Computed values

AlB2-type B2Sc (P6/mmm) was studied in OFR2, where its volume equals 10 Å³/atom. Measurements on it find a volume of 10.08 Å³/atom (diffraction).

Within vdW-DF-cx, tetragonal Cu2LiPSe4 (I-42m) (remark: without LO-TO splitting) is found to have a highest zone-center phonon of 366 cm-1.

monoclinic scandium indium bismuth sulfide Sc6InBi2S3 (C2/m) (lattice fixed to that of Sc6InGa2S3) was studied in MACE-MPA-0 (machine-learned potential), where its lowest optical phonon at the zone centre (negative if imaginary) equals 41.98 cm⁻¹.

tetragonal lithium yttrium aluminum oxide Li2YAlO4 (I-42m) was studied in r2SCAN, where its electron effective mass equals 1.87 m_e.

Within r2SCAN, KAgAl2S4 (I-42m) is found to have an electron effective mass of 0.30 m_e.

Within PBEsol, monoclinic copper indium gallium oxide Cu2InGaO4 (C2/m) (remark: doubtful) is found to have a mean electronic relative permittivity of 5.671 and a long-wavelength refractive index (mean over directions) of 2.381.

Within GW (G₀W₀@r²SCAN), monoclinic Bi2SSe2 (C2/m) is found to have a theoretical band gap of 1.5 eV.

tetragonal intermetallic Ni7Al (I4/mmm) (+0.75% (100) biaxial strain) was studied in r2SCAN, where its volume equals 11 Å³/atom.

orthorhombic scandium yttrium nitride ScY2N3 (Immm) was studied in r2SCAN, where its lowest optical phonon at the zone centre (negative if imaginary) equals 60.52 cm⁻¹.

Within PBEsol+DMFT, PdNiBi (P-62m) is found to have a largest lasting moment of a d shell in the paramagnet of 0.078 μB, a largest instantaneous moment of a d shell of 0.941 μB and a mass enhancement of the quasiparticles of 1.262.

Within PBEsol, tetragonal tin hafnium oxide Sn2HfO4 (P4_2/mbc) is found to have a static dielectric constant of 17.

Within CAM-B3LYP+SOC, monoclinic Ag2HgSSnTe3 (Cm) (under an applied pressure of 2 GPa) is found to have a theoretical band gap of 2.6 eV.

Within HSE06, trigonal copper hafnium phosphide Cu2HfP2 (P-3m1) (under an applied pressure of 2 GPa) is found to have a lowest optical phonon at the zone centre (negative if imaginary) of 110.4 cm⁻¹.

Within MS2, TaTiWMo (F-43m) is found to have a density of states within about 0.2 eV of the Fermi level of 1.167 states/eV per atom and a mean Fermi velocity of 5.216 10⁵ m/s.

Within HSE06+BSE, trigonal silver hafnium bromide Ag2HfBr6 (P-31m) is found to have a binding energy of the lowest direct exciton of 1.002 eV and an energy of the lowest bright exciton of 2.613 eV.

tetragonal LiO4PZn (I-4) was studied in WC, where its theoretical band gap equals 4.2 eV.

Within MVS, LuGa2N3 (Imm2) is found to have an electron effective mass of 0.25 m_e.

Within LDA (VWN), cubic iron platinum rhodium germanide FePtRhGe (F-43m) is found to have a magnetic moment of 0.8 μB/atom.

orthorhombic cesium potassium palladium chloride CsKPdCl4 (Pmmm) was studied in HISS, where its volume equals 34 Å³/atom.

orthorhombic cesium gold cadmium selenide CsAuCdSe2 (Cmme) was studied in WC, where its hole mass (harmonic mean over directions) equals 0.599 m_e.

Within r2SCAN, hexagonal intermetallic HfAgGa (P-6m2) (lattice fixed to that of HfPdGa) is found to have a lowest optical phonon at the zone centre (negative if imaginary) of 91.89 cm⁻¹.

Within PBEsol, monoclinic hafnium selenide Hf5Se (C2/m) is found to have a theoretical band gap of 0.0 eV.

trigonal magnesium tin selenide MgSnSe2 (P-3m1) was studied in HSE06, where its volume equals 24 Å³/atom.

Within HSE06, tetragonal zirconium titanium oxide ZrTiO4 (I-4m2) is found to have a theoretical band gap of 3.7 eV. In the lab, ZrTiO4 (alloy, Pbcn) shows a band gap of 3.65 eV (diffuse reflectance at room temperature).